Within GGA-PBE, LiAuO in Fddd is found to have a calculated minimum vertical band gap of 0.730 eV.
An atomically thin sheet of S1 Se1 Zr1 was studied in GGA-PBEsol, where its E_form equals -1.30 eV/atom.
Within rev-vdW-DF2, an atomically thin sheet of Na1 Sb1 Se1 Te1 (uniaxial strain of -2.4% parallel to the shortest primitive vector) is found to have a valence band maximum below the vacuum level of 4.76 eV.
O4 Ti1 Zr1 in Pmn21 (-1.5% (001) biaxial strain, out-of-plane dimension fixed) was studied in rigid-ion Morse (force field), where its strain energy equals 9.380 meV atom⁻¹ and its mean in-plane normal stress in the tension-positive convention equals -8.905 GPa.
LaIr3 in R-3m (+1% uniaxial strain along [1-100]) was studied in MACE-MPA-0 (machine-learned potential) (remark: doubtful: the cells may differ in a second way, such as a distortion that only some of them made, so their differences needn't come from the stated change), where its strain energy equals -2.086 meV atom⁻¹ and its uniaxial stress σ (positive in tension) equals 0.461 GPa.
Within MS2, B2 NiAl is found to have a DOS within ~0.2 eV of E_F of 0.410 states/eV per atom and an average v_F of 7.062 10⁵ m/s.
Sc8AlInN10 in R-3m (at 6 GPa) was studied in GGA-PBE, where its cell volume per atom equals 11.1 Å³/atom.
Within r²SCAN, SnGeSi2O8 in C2 (+3% biaxial strain in the (001) plane, other dimensions held) is found to have a strain energy of 3.332 meV atom⁻¹ and a mean in-plane normal stress in the tension-positive convention of 1.129 GPa.
Within optB88-vdW, As1 Na1 Pb1 in P42/mmc is found to have a DOS within ~0.2 eV of E_F of 0.275 states/eV per atom.
Within GGA-PBEsol, Ag1 Al1 Cu1 in P3m1 (+2.4% strain along [0001], no Poisson relaxation) is found to have a DOS within ~0.2 eV of E_F of 0.308 states/eV per atom, an average v_F of 9.357 10⁵ m/s and a uniaxial stress σ (positive in tension) of 4.560 GPa.
Within MACE-MPA-0 (machine-learned potential), Ba2 O6 Ta1 Ti1 in P4/mmm is found to have a cell volume per atom of 13.7 Å³/atom.
Hf4 S1 Se7 in P3m1 ((0001) in-plane biaxial strain of -1%) was studied in rev-vdW-DF2, where its ε_⊥ (normal to the (0001) plane) equals 0.421 %.
Within PBE+SOC, a sheet of InS (+1.5% uniaxial strain in its plane, at right angles to a shortest lattice vector) is found to have an electron affinity (EA) of 4.17 eV.
Within rigid-ion Morse (force field), Ge1 O8 Sn3 in C2/m (-3% uniaxial strain parallel to [100]) is found to have a strain energy of 6.503 meV atom⁻¹ and a uniaxial stress σ (positive in tension) of -6.102 GPa.
NiAg3 in Pmm2 was studied in EAM (force field), where its Voigt–Reuss–Hill shear modulus equals 35.65 GPa, its Young's modulus (Voigt–Reuss–Hill average) equals 96.76 GPa, its Poisson's ratio from the Hill-averaged bulk and shear moduli equals 0.357, its polycrystalline longitudinal sound velocity equals 4.012 km/s, its polycrystalline shear wave velocity equals 1.891 km/s and its θ_D from the mean sound velocity equals 251.9 K.
Si2 Ti1 Zr1 in Pmc21 was studied in PET-OMat-S (machine-learned potential), where its cell volume per atom equals 16.5 Å³/atom.
Within rev-vdW-DF2, an atomically thin sheet of Cl1 Ge1 P1 Sn1 (ε_biax = +1.5% in plane) (remark: doubtful) is found to have an electron band mass of 0.24 m_0.
LuTaO4 in I-4m2 was studied in MACE-MPA-0+D3(BJ) (machine-learned potential), where its bulk modulus K equals 175 GPa.
Within r²SCAN+rVV10, B1 Sb1 in P-6m2 (remark: without LO-TO splitting) is found to have a top zone-centre optical mode of 733 cm^-1.
Within CHGNet 0.3.0 (machine-learned potential), an atomically thin sheet of Ga2 S1 Se1 is found to have a lowest zone-center optical phonon frequency (negative if imaginary) of 10.68 cm^-1.
Hf1 Si4 Ti1 V2 in Pmmm was studied in PET-MAD-S 1.6 (machine-learned potential), where its bulk modulus K equals 137 GPa.
24R-SiC in R3m (+3% biaxial strain in the (0001) plane) was studied in GGA-PBEsol, where its ε_⊥ (normal to the (0001) plane) equals -0.592 %.
Within GGA-PBEsol, ReMoO6 in P4/mmm (at 2.5 GPa) is found to have a cell volume per atom of 13.2 Å³/atom.
ZrTe2 in P-3m1 was studied in PBE+D3(BJ), where its (ρλ)_avg over directions equals 28.36 10⁻¹⁶ Ω m², its basal-plane ρλ equals 22.25 10⁻¹⁶ Ω m², its ρλ along the c-axis equals 62.93 10⁻¹⁶ Ω m², its Poisson's ratio from the Hill-averaged bulk and shear moduli equals 0.198, its polycrystalline longitudinal sound velocity equals 3.175 km/s and its polycrystalline shear wave velocity equals 1.947 km/s.
Mo1 Te8 W3 in Pmm2 was studied in mBJ, where its calculated minimum vertical band gap equals 0.802 eV.
Measurements on unstrained Cd4 K1 P3 (R-3m) find a volume of 24.20 Å³/atom (200 K, diffraction). Within PBEsol+D3(BJ), Cd4 K1 P3 in R-3m ((0001) in-plane biaxial strain of +1.5%) is found to have a cell volume per atom of 22.9 Å³/atom.
wurtzite GaBi (external pressure of 2 GPa) was studied in vdW-DF-cx, where its DOS within ~0.2 eV of E_F equals 0.044 states/eV per atom.
Within GGA-PBEsol, SrZrNi4P4 in C2/m (-0.5% biaxial strain in the (100) plane) is found to have a cell volume per atom of 13.6 Å³/atom.
Within HSE06@PBE, Ge3 O8 Si1 in C2/m (+0.75% uniaxial strain parallel to [100]) is found to have a calculated band gap of 4.13 eV.
Experiment gives unstrained Mg (P63/mmc) a volume of 23.24 Å³/atom (diffraction). Within GGA-PBEsol, hcp Mg in P63/mmc ((10-10) in-plane biaxial strain of -1.5%) is found to have a cell volume per atom of 21.9 Å³/atom.
Within GGA-PBEsol, WS3 in P6/mmm is found to have a DOS within ~0.4 eV of E_F of 0.540 states/eV per atom.
In the lab, BaZrO3 (cubic perovskite, Pm-3m) at ambient pressure shows a smallest direct gap of 5.3 eV (Γ-Γ). cubic perovskite BaZrO3 (external pressure of 6 GPa) was studied in HSE06, where its calculated minimum vertical band gap equals 4.984 eV.